Computed values

[PBEsol] Hf2GaB2Bi (space group Imm2): G = 76 GPa, elastic modulus = 189 GPa
[r2SCAN] Nb4TiHf2C5 (space group P-1, #2): G = 123 GPa, elastic modulus = 308 GPa
[r2SCAN] V9S (space group Cmcm, #63): largest atomic magnetic moment = 0.87 Bohr magnetons, magnetization = 0.00 T, absolute spin polarisation at the Fermi level = 0.00 %, lowest energy among non-FM spin configurations, referenced to FM = -6 meV per magnetic atom
[r2SCAN] V5Ni2Ge (space group Pmm2): average vacancy-set energy = 1.95 eV
[r2SCAN+rVV10] La3AsTe3 (space group R3c, #161): density = 6.71 g/cm3, decomposition energy (negative if stable) = -7 meV/atom, E_coh = 5.20 eV per atom
[r2SCAN+rVV10] Li7VAs4 (space group C2/c): G = 30 GPa, elastic modulus = 73 GPa
[r2SCAN+rVV10] SnHgAg2Se4 (space group Pmn2_1, #31): density = 6.39 g/cm3, decomposition energy (negative if stable) = 14 meV/atom, E_coh = 2.93 eV per atom [experimental value: density 6.523 g/cm³ (orthorhombic, calculated from X-ray data)]
[r2SCAN] PtAg3 (space group I4/mmm): density = 12.93 g/cm3, E_coh = 3.58 eV per atom, DOS at the Fermi level = 0.26 per eV per atom
[PBEsol] Au4Ca2K (space group I4/mmm, #139): E_f = -0.53 eV per atom
[PBEsol] MoB-type WB, (112)-oriented surface: workfunction = 4.89 eV
[HSE06] MoY2N4 (space group Pnma, #62): magnetization M = 0.00 μB/atom
[r2SCAN+U+rVV10] NiSe2O7 (space group P-1, #2): largest atomic magnetic moment = 1.72 Bohr magnetons, magnetization = 0.00 T, lowest energy among non-FM spin configurations, referenced to FM = -7 meV per magnetic atom
[r2SCAN] ZrPtBa3S6 (space group Cc, #9): compression modulus = 45 GPa
[r2SCAN] Ni9Mg2Sr (space group P4/mbm, #127): G = 67 GPa, elastic modulus = 170 GPa
[r2SCAN] AlPtNb (space group P6_3/mmc, #194): E_f = -0.76 eV per atom
[the study of adsorption in HSE06 (starting from r2SCAN's structures)] Cr7Rb3O12 (space group C2/m, #12), (001)-oriented surface: energy of hydrogen adsorption with the Heyd–Scuseria–Ernzerhof (HSE06) functional = -0.26 eV
[a search for surface states (r2SCAN)] Sr3As2O8 (space group R-3m, #166) (remark: may differ on a face or cut of like energy): calculated energy by which filled surface states extend into the bandgap = 0.03 eV
[the study of adsorption in HSE06 (starting from r2SCAN's structures)] CaZn2P2 (space group P-3m1), (0001) surface: adsorption energy E_ads of CO calculated with the HSE06 hybrid functional = -0.16 eV
[r2SCAN] OsHf15O32 (space group P1, #1), (011)-oriented surface: surface energy = 1.23 J/m²
[r2SCAN] Bi2SrO6 (space group P-31m, #162): compression modulus = 83 GPa
[r2SCAN] TiAlN2 (space group P4/mmm, #123), (110)-oriented surface: surface energy = 1.42 J/m²
[r2SCAN] OsNiSb4 (space group P2_1/c, #14): calculated band gap = 0.00 eV
[HSE06] full-Heusler TiRu2Si: calculated band gap = 0.72 eV [experimental value: band gap 0.24 eV (polycrystal)]
[r2SCAN] Ca15Hf2Ti13Tc2O48 (space group P1) (remark: the magnetic order is undecided): largest atomic magnetic moment = 3.25 Bohr magnetons, magnetization = 0.03 T, lowest energy among non-FM spin configurations, referenced to FM = -3 meV per magnetic atom
[r2SCAN] Al16CuPd6Sc6 (space group Fm-3m, #225): E_f = -0.66 eV per atom
[r2SCAN+U] Fe3NiZn2O8 (space group C2/m, #12): E_f = -1.57 eV per atom
[HSE06] CuNi2Ge3 (space group P6_3/mcm, #193): largest atomic magnetic moment = 0.18 Bohr magnetons, magnetization = 0.06 T
[r2SCAN] rhombohedral WLaN3, (10-14)-oriented surface: surface energy = 1.54 J/m²
[r2SCAN] Ir3NiW4 (space group Amm2, #38): E_f = -0.21 eV per atom
[r2SCAN] Mn2Ti2GeAs (space group Pmc2_1, #26): density = 6.54 g/cm3, decomposition energy (negative if stable) = 16 meV/atom, E_coh = 4.42 eV per atom, DOS at the Fermi level = 0.47 per eV per atom
[r2SCAN] Li8ThO6 (space group R-3): magnetization M = 0.00 μB/atom
[r2SCAN] MgBe2P2O8 (space group C2/c, #15): density = 2.71 g/cm3, decomposition energy (negative if stable) = 17 meV/atom, E_coh = 5.73 eV per atom